DFT results

crystal & symmetry & case & functional & V/N [Å3/atom] & experiment \\
\hline
SnGe$_{2}$Te$_{3}$ & P1 & ordered P1 structure with 56% unlike-atom pairs & GGA-PBEsol & 28 & - \\
Sn$_{3}$SSe$_{2}$ & P$\bar{3}$m1 & P = 3 GPa & GGA-PBEsol & 24 & - \\
hafnium tungsten nitride HfW$_{2}$N$_{3}$ & P$\bar{3}$m1 & - & GGA-PBE & 11 & - \\
NbReS4 & P-6m2 & at 1.5 GPa & rev-vdW-DF2 & 18 & - \\
lanthanum copper silicide LaCu$_{2}$Si$_{2}$ & I4/mmm & - & PET-MAD-S 1.6 (machine-learned potential) & 17 & - \\
TiTaAl$_{6}$ intermetallic & C2/m & - & GGA-PBE & 16 & - \\
yttrium cobalt carbide YCo$_{4}$C$_{4}$ & P4$_{2}$/nmc & - & GGA-PBE & 9 & - \\
barium mercury lead selenide BaHgPbSe$_{3}$ & P$\bar{6}$ & P = 2 GPa & PET-OMat-S (machine-learned potential) & 32 & - \\
Sb$_{3}$AlAs$_{4}$ & Pmm2 & - & GGA-PBEsol & 24 & - \\
β-tridymite SiO2 & P63/mmc & - & non-SCC DFTB (tight binding) & 16 & volume 15.23 Å³/atom (diffraction) \\
LiRuIn$_{2}$ intermetallic & Fm$\bar{3}$m & ε$_{biax}$ = +1.5% in the (110) plane & SevenNet-0 (machine-learned potential) & 18 & unstrained LiRuIn2 (Fm-3m): volume 16.69 Å³/atom (diffraction) \\
ordered Ta$_{0.5}$Nb$_{0.5}$O$_{2}$ & Cmmm & P = 3 GPa & GGA-PBEsol & 12 & - \\